DFT results

DFT-r2SCAN predicts that MgCsH3 (R-3m) has a V/N of 16.2 Å³ per atom.
DFT-r2SCAN gives K2Pt2In (C2/c) a V/N of 26.9 Å³ per atom.
r2SCAN+rVV10 gives Tl3NbTe4 (P63) a V/N of 40.7 Å³ per atom.
DFT-r2SCAN predicts that InKAt4 (I222) has a V/N of 51.4 Å³ per atom.
DFT-r2SCAN gives InHgNa (P63/mmc) a V/N of 24.6 Å³ per atom.
DFT-r2SCAN gives Pt2IrV (Cmcm) a V/N of 14.4 Å³ per atom.
r2SCAN+rVV10 predicts that Hf5Ge3Te4 (P-3m1) has a V/N of 24.6 Å³ per atom.
DFT-r2SCAN gives Sn3Rh4Ti2 (R-3m) a V/N of 17.2 Å³ per atom.
r2SCAN+D4 gives As2Cl2F6 (P21/m) a V/N of 18.1 Å³ per atom.
PBE0 predicts that PbBaF4 (Pmn21) (no spin) has a V/N of 17.4 Å³ per atom.
DFT-PBE predicts that Mo3V2C5 (P63/mmc) has a V/N of 9.8 Å³ per atom.
DFT-r2SCAN gives Pb2Rh3Sr2 (R-3m) a V/N of 22.7 Å³ per atom.
DFT-r2SCAN gives Rb3P (Fm-3m) a V/N of 35.7 Å³ per atom.
r2SCAN+U gives Be2MnO3 (Aea2) a V/N of 8.7 Å³ per atom.
DFT-r2SCAN gives AlPdLu (P-62m) a V/N of 18.9 Å³ per atom.
DFT-r2SCAN predicts that Hf2ScLiN4 (I-4m2) has a V/N of 11.2 Å³ per atom.
r2SCAN+rVV10 predicts that Tl2Ag2ZrSe4 (C2/m) has a V/N of 24.4 Å³ per atom.
DFT-PBE predicts that Os4BaB4 (P42/n) has a V/N of 13.4 Å³ per atom.
DFT-HSE06 gives NaKO (P4/nmm) a V/N of 16.4 Å³ per atom.
DFT-r2SCAN predicts that RhCoFe6 (I4/mmm) has a V/N of 12.1 Å³ per atom.
DFT-PBE gives MnSc3Si6 (Cmcm) a V/N of 16.3 Å³ per atom.
r2SCAN+rVV10 predicts that BeSiO4H2 (P21) has a V/N of 9.2 Å³ per atom.
DFT-PBE gives CrK4S4 (P-421c) a V/N of 30.2 Å³ per atom.
DFT-r2SCAN gives cubic RbClO4 (F-43m) a V/N of 18.4 Å³ per atom. In the lab, RbClO4 (F-43m) shows a volume of 18.65 Å³/atom (diffraction).
DFT-HSE06 predicts that KYS2O8 (C2/m) has a V/N of 16.6 Å³ per atom.
DFT-r2SCAN gives CuLuLi2Cl6 (P-31c) a V/N of 21.1 Å³ per atom.
DFT-r2SCAN predicts that BeRbPO4 (Pna21) has a V/N of 13.2 Å³ per atom.
DFT-r2SCAN predicts that RhFeAs4 (P2/m) has a V/N of 16.3 Å³ per atom.
DFT-PBE predicts that PbPd2Tb2 (P4/mbm) has a V/N of 23.0 Å³ per atom. In experiments on it, the volume is 22.15 Å³/atom (diffraction).
DFT-r2SCAN predicts that FeBaKH6 (F-43m) has a V/N of 13.6 Å³ per atom.
DFT-PBE predicts that Mn2NiO5 (P-1) has a V/N of 9.9 Å³ per atom.
r2SCAN+U gives LiMoF4 (C2221) a V/N of 13.3 Å³ per atom.